{"formula": "HfO8Sb2Sr", "sg": "P-3m1", "xc": "MGGAC", "theoretical smallest valence-to-conduction band gap at the same k-point [eV]": 3.326}
{"formula": "TiPdNi4", "sg": "F-43m", "xc": "PET-OMat-S (machine-learned potential)", "mean atomic volume [Å^3/atom]": 12.3}
{"formula": "LaAu2Hg2", "sg": "I4/mmm", "xc": "MACE-MPA-0 (machine-learned potential)", "remark": "without LO-TO splitting", "highest Γ-point phonon frequency [cm-1]": 132}
{"formula": "HfGe3O8", "sg": "P-1", "case": "P-1 order with 46% unlike pairs", "xc": "HSE06", "crystal density [g cm⁻³]": 7.379, "average nearest-neighbor distance [Å]": 1.860, "a-axis length [Å]": 6.497, "b-axis length [Å]": 6.779, "lattice constant c [Å]": 6.983}
{"formula": "LiPt3Sb4Sr2", "sg": "P-4m2", "xc": "r2SCAN+SOC", "mean atomic volume [Å^3/atom]": 23.5}
{"formula": "C14H4Br10", "sg": "P-1", "case": "under an applied pressure of 1 GPa", "xc": "HSE06+D3", "theoretical smallest valence-to-conduction band gap at the same k-point [eV]": 3.738, "harmonic mean of the directional hole effective masses [mₑ]": 1.866}
{"formula": "ordered Mg0.5Cd0.5InCl3", "sg": "R3", "xc": "HSE12", "theoretical VBM–CBM gap [eV]": 3.71}
{"formula": "Mg2P2Sr", "sg": "I4/mmm", "xc": "MACE-MPA-0 (machine-learned potential)", "C11 [GPa]": 112.7, "C12 [GPa]": 8.60, "C13 [GPa]": 21.79, "C33 [GPa]": 74.21, "C44 [GPa]": -4.92}
{"formula": "krypton", "sg": "Fm-3m", "case": "(111) biaxial strain, ε = +2%", "measured": "unstrained Kr (fcc, Fm-3m): a = 5.81 Å (below -157.39 C); unstrained Kr (solid, Fm-3m): density 3.07 g/cm³ (solidified gas)", "xc": "HSE06+D3", "a-axis length [Å]": 6.082, "crystal density [g cm⁻³]": 2.476, "average nearest-neighbor distance [Å]": 4.263, "d_min(Kr–first shell) [Å]": 4.263, "longest Kr bond length in the first coordination shell [Å]": 4.338}
{"formula": "Ac2KOsSe6", "sg": "Fm-3m", "xc": "LDA", "total magnetic moment per atom [Bohr magnetons per atom]": 0.00}
{"formula": "NbPt4Se8Te2", "sg": "P3m1", "xc": "rVV10", "crystal density [g cm⁻³]": 8.369, "average nearest-neighbor distance [Å]": 2.615, "a-axis length [Å]": 3.822, "lattice constant c [Å]": 27.61, "avg. NN distance at the Nb site (6 neighbors) [Å]": 2.777}
{"formula": "Co2Mn3Ni4Pt3", "sg": "P2/m", "case": "[100]–[010] shear strain: +3.38%", "xc": "LDA (VWN)", "average DOS within approximately ±0.4 eV of the Fermi level [states/eV per atom]": 1.321, "DOS spin polarization near EF [%]": 11.46, "maximum site-projected spin moment [Bohr magnetons]": 3.036}
{"formula": "C4H6O2", "sg": "Fdd2", "case": "under an applied pressure of 4 GPa", "xc": "HSE06+D3", "conduction-band effective mass [mₑ]": 1.51}
{"formula": "InSnBi", "sg": "I4mm", "xc": "mBEEF", "formation energy per atom [eV per atom]": 0.11}
{"formula": "C6H4N2Se", "sg": "P21/c", "measured": "volume 12.63 Å³/atom (291 K, diffraction)", "xc": "PET-OMAD-S+D3(BJ) (machine-learned potential)", "mean atomic volume [Å^3/atom]": 11.1}
{"formula": "C34H26", "sg": "P-1", "case": "under an applied pressure of 1.5 GPa", "xc": "rVV10", "longest H bond length in the first coordination shell [Å]": 1.093, "volumetric change [%]": -8.509}
{"formula": "ordered GaSb0.25As0.75", "sg": "Pm", "xc": "r2SCAN50", "remark": "doubtful: it includes the strain energy of another functional's geometry", "energy difference ΔE with respect to the P63mc ordered configuration [meV atom⁻¹]": 7.258}
{"formula": "Al4Cr3Fe", "sg": "P4/mmm", "xc": "PET-OMat-S (machine-learned potential)", "remark": "not the ground state", "mean atomic volume [Å^3/atom]": 13.4}
{"formula": "zinc telluride", "sg": "P6_3mc", "case": "(0001) biaxial strain, ε = +1%", "measured": "unstrained ZnTe (F-43m): band gap 2.26 eV", "xc": "HSE06@PBE", "theoretical smallest valence-to-conduction band gap at the same k-point [eV]": 2.027}
{"formula": "Ba2CoMoO6", "sg": "Fm-3m", "xc": "PBEsol+DMFT", "theoretical VBM–CBM gap [eV]": 1.40}
{"formula": "FeNaP", "sg": "P4/nmm", "case": "under an applied pressure of 3 GPa", "xc": "MACE-MPA-0 (machine-learned potential)", "mean atomic volume [Å^3/atom]": 15.4}
{"formula": "GaIn2SSe2", "sg": "P3m1", "case": "[1-100]–[0001] shear strain: +2.4%", "xc": "PBEsol+D3(BJ)", "theoretical smallest valence-to-conduction band gap at the same k-point [eV]": 0.543}
{"formula": "Ni2ScY5Zn4", "sg": "C2/m", "xc": "r2SCAN", "mean atomic volume [Å^3/atom]": 20.7}
{"formula": "Al2Co3Mn", "sg": "P4/mmm", "xc": "SevenNet-l3i5 (machine-learned potential)", "formation energy per atom [eV per atom]": -0.44}
{"formula": "O8SiZr3", "sg": "I-42m", "xc": "r2SCAN", "conduction-band effective mass [mₑ]": 1.50}
{"formula": "FeS", "sg": "P63/mmc", "measured": "FeS (phase not stated): band gap 0.1 eV", "xc": "HSE06", "remark": "doubtful: a missing or small moment may come from starting with too little spin, or none", "theoretical VBM–CBM gap [eV]": 0.48}
{"formula": "Pt7Ti", "sg": "P-6m2", "xc": "HSE06", "mean atomic volume [Å^3/atom]": 15.1}
{"formula": "AuBaSn", "sg": "P6_3/mmc", "xc": "PBEsol", "average DOS within approximately ±0.2 eV of the Fermi level [states/eV per atom]": 1.089, "shear modulus (VRH average) [GPa]": 16.08, "Hill-averaged Young's modulus [GPa]": 43.29, "total energy with respect to the P-6m2 structure [meV atom⁻¹]": 23.11, "isotropic Poisson ratio (VRH)": 0.346, "speed of sound (longitudinal, polycrystalline) [km/s]": 2.894}
{"formula": "LaN2OTa", "sg": "Fmmm", "case": "+3% uniaxial strain parallel to [100]", "xc": "SevenNet-l3i5 (machine-learned potential)", "elastic strain energy [meV atom⁻¹]": 10.32, "σ_uniaxial (tensile > 0) [GPa]": 8.172}
{"formula": "α-sodium carbonate", "case": "-1.5% equibiaxial strain in (0001), other strain components zero", "xc": "PET-OMat-S (machine-learned potential)", "elastic strain energy [meV atom⁻¹]": 2.726, "average in-plane stress (σxx + σyy)/2 (tensile > 0) [GPa]": -2.375}
{"formula": "C6H12Se2", "sg": "P-1", "xc": "rVV10", "conduction-band effective mass [mₑ]": 2.55}
{"formula": "In2MoO6", "sg": "I-42m", "xc": "r2SCAN", "mean atomic volume [Å^3/atom]": 12.9}